Calculated properties

B2MnO6Zn (R-3); r2SCAN+rVV10; volume: 8.6 Å³/atom
Ac5Si3 (I4/mcm); r2SCAN; net magnetic moment: 0.00 μB/atom
Ca3V2O8 (C2/m); r2SCAN+U; formation energy: -3.01 eV/atom; vs experiment: Ca3V2O8 (R3c): formation enthalpy -3780 kJ/mol (298 K, thermochemical tables)
breithauptite (nickel antimonide) (P63/mmc); r2SCAN; density: 8.75 g/cm³; energy above competing phases: -76 meV/atom; cohesive energy: 3.85 eV/atom; states at Fermi level: 0.43 per eV per atom; vs experiment: density 8.23 g/cm³ (breithauptite, specific gravity)
BaCuGaNa2Si3 (Pmn21), neutral V_Cu center, Cu-rich; r2SCAN; formation energy: 1.10 eV
Be2C2V (P-3m1); r2SCAN; density: 4.04 g/cm³; energy above competing phases: 88 meV/atom; cohesive energy: 5.83 eV/atom; states at Fermi level: 0.23 per eV per atom
O17Sr9Ti4 (I4/mmm); r2SCAN; density: 4.99 g/cm³; energy above competing phases: 5 meV/atom; cohesive energy: 6.08 eV/atom
I32InK24Mg3 (Fm-3m); r2SCAN+rVV10; net magnetic moment: 0.00 μB/atom
Co5SiB2 (I4/mcm); r2SCAN; bulk modulus: 246 GPa
Ca2O7Sn2Zn (Cmc21); G₀W₀@r2SCAN (with r2SCAN's spin-orbit coupling added); theoretical least direct gap by G0W0 with spin-orbit coupling: 4.34 eV; theoretical excess of the least direct gap over the band gap by G0W0 with spin-orbit coupling: 0.02 eV
Ca4TiSn3O12 (P-1); r2SCAN; volume: 12.1 Å³/atom
Be4S5SeZn2 (P1); HSE06; theoretical least direct gap: 4.08 eV
NbNi6Zr (P-6m2); r2SCAN; formation energy: -0.35 eV/atom
CaHK3O8P2 (C2/m); HSE06; theoretical least direct gap: 6.91 eV
Cu2MgO4 (I41/amd); r2SCAN+U; net magnetic moment: 0.00 μB/atom
Al2CaFLaO5 (Cmc21); r2SCAN; net magnetic moment: 0.00 μB/atom
CsCu2Se4V (Ama2); r2SCAN; density: 4.83 g/cm³; energy above competing phases: -24 meV/atom; cohesive energy: 3.77 eV/atom
Na2O12PbS3Sn (P213); r2SCAN; volume: 14.3 Å³/atom
Ba4Na2O10 (C2/m); r2SCAN; theoretical band gap: 2.90 eV
N8Sc9Sn2 (R-3m), no spin; r2SCAN+rVV10; theoretical band gap: 0.00 eV
N6TaY5 (P63/mmc); r2SCAN; surface energy of the lowest termination of the easiest face: 2.10 J/m²; work function of the lowest termination of the easiest face: 3.35 eV
dinickel silicide (Pnma); r2SCAN; shear modulus: 72 GPa; Young's modulus: 195 GPa; vs experiment: Young's modulus 160.88 GPa
IN12Ni11Zr36 (Pmm2); r2SCAN; density: 7.15 g/cm³; energy above competing phases: 32 meV/atom; cohesive energy: 6.27 eV/atom; states at Fermi level: 0.53 per eV per atom
Ti2MoAl (Pmma); r2SCAN; net magnetic moment: 0.00 μB/atom